Simulation summary

With SevenNet-0 (machine-learned potential), we obtain for orthorhombic LaSc2O4 (Cmcm, #63) a bulk modulus B_0 of 141 GPa.
Calculations on Mn5Co6Ge (Immm) with DFT-r2SCAN yield a lowest zone-centre optic mode frequency (negative when imaginary) of 143.4 cm^-1.
With rVV10, we obtain for triclinic C18H24N2O4 (P-1, #2) (pressure: 2 GPa) a calculated direct band gap of 0.924 eV.
Calculations on Ta3W2Mo (Cmmm) (+1% biaxial strain in the (100) plane) with DFT-r2SCAN yield a V/N of 16.9 Å³ per atom.
With WC, we obtain for Mn2Ag2AsS6 (C2/c) (remark: doubtful: it includes the strain energy of another functional's geometry) a formation energy from the elements of -0.37 eV per atom.
With DFT-PBEsol, we obtain for cubic perovskite KTaO3 (starting from the Pm-3m structure) a V/N of 12.7 Å³ per atom. Experimentally, KTaO3 (Pm-3m) has a volume of 12.69 Å³/atom (298 K, diffraction).
Calculations on tetragonal RbAgC2 (P4/mmm, #123) with DFT-r2SCAN yield a second-order elastic constant C33 of 267.7 GPa, a second-order elastic constant C44 of 1.68 GPa and a Poisson's ratio (Voigt–Reuss–Hill average) of 0.298.
With PET-MAD-S 1.6+D3(BJ) (machine-learned potential), we obtain for monoclinic C6H14N2 (P2_1/c, #14) (biaxial ε_∥ = +0.75%, (001) plane) a V/N of 7.6 Å³ per atom. When unstrained C6H14N2 (P21/c) is measured, the volume is 8.56 Å³/atom (170 K, diffraction).
Calculations on rhombohedral Ta2Cr3Fe (R-3m, #166) with MACE-MPA-0 (machine-learned potential) yield a bulk modulus B_0 of 213 GPa.
Calculations on monoclinic Ti2CN (C2/m, #12) with DFT-r2SCAN yield a V/N of 9.8 Å³ per atom.
Calculations on monoclinic YVOSe2 (C2/m, #12) (NSP calculation) with DFT-PBEsol yield a V/N of 16.8 Å³ per atom.
With DFT-r2SCAN, we obtain for orthorhombic Ta3C2 (Cmcm, #63) a calculated VBM–CBM gap of 0.00 eV.
Calculations on tetragonal TaFeGa5 (P4/mmm, #123) with PET-OMat-S (machine-learned potential) yield a second-order elastic constant C44 of 63.78 GPa, a Poisson's ratio (Voigt–Reuss–Hill average) of 0.297, an isotropic aggregate V_P of 4.620 km s⁻¹, a transverse elastic wave velocity in the polycrystal of 2.483 km s⁻¹ and an elastic Debye temperature θ_D of 329.3 K.
Calculations on MgAg2GeTe4 (P1) with DFT-r2SCAN yield a V/N of 31.9 Å³ per atom.
Calculations on tetragonal FePtNi2 (P4/mmm, #123) with PET-OMat-S (machine-learned potential) yield a polycrystalline shear modulus in the Voigt-Reuss-Hill approximation of 94.81 GPa, a polycrystalline Young's modulus (Hill) of 238.3 GPa, a second-order elastic constant C11 of 249.7 GPa, a second-order elastic constant C12 of 129.3 GPa, a second-order elastic constant C13 of 119.4 GPa and a second-order elastic constant C33 of 233.8 GPa.
With BEEF-vdW, we obtain for tetragonal Ti2Fe2Rh2InAl (P-4m2, #115) a calculated VBM–CBM gap of 0.00 eV.
With LAK, we obtain for tetragonal Ba2TaPbO6 (P4/mmm, #123) a density of electronic states g(E) within roughly 0.2 eV on either side of the Fermi level of 0.077 states/eV per atom.
With DFT-r2SCAN, we obtain for CrPt (P4/mmm) (-1% uniaxial strain along [001]) a density of electronic states g(E) within roughly 0.4 eV on either side of the Fermi level of 1.149 states/eV per atom, a max. atomic spin moment m_s of 3.103 μ_B, an E_strained − E_unstrained of 1.024 meV per atom and an axial stress under uniaxial loading (tensile positive) of -2.159 GPa. When unstrained CrPt (CuAuI type, P4/mmm) is measured, the ordered moment is 2.24 μB (for Cr, 300 K, atomically ordered).
Calculations on orthorhombic Pd5In2 (Cccm, #66) with PET-OMat-S (machine-learned potential) yield a formation energy from the elements of -0.44 eV per atom.
Calculations on rhombohedral TiVN2 (R-3m, #166) ((0001) plane strained biaxially by -2.25%, remaining dimensions unchanged) with PBEsol+DMFT yield a maximum long-time d-shell magnetic moment in the paramagnetic phase of 0.516 μ_B, a maximum instantaneous local moment of a d shell of 1.837 μ_B and a mass enhancement factor of 1.533.
With DFT-PBEsol, we obtain for Cr2P2O7 (C2/m) a formation energy from the elements of -1.97 eV per atom.
Calculations on rhombohedral GaS (R-3m, #166) (pressure: 4 GPa) with mBEEF yield an average electron effective mass of 0.47 m₀.
Calculations on Sb3SeS (Cmcm) with rev-vdW-DF2 (remark: doubtful) yield a density of electronic states g(E) within roughly 0.2 eV on either side of the Fermi level of 0.355 states/eV per atom.
With DFT-PBEsol, we obtain for orthorhombic Ca2MnSe3 (Cmcm, #63) (FM) a max. atomic spin moment m_s of 3.959 μ_B.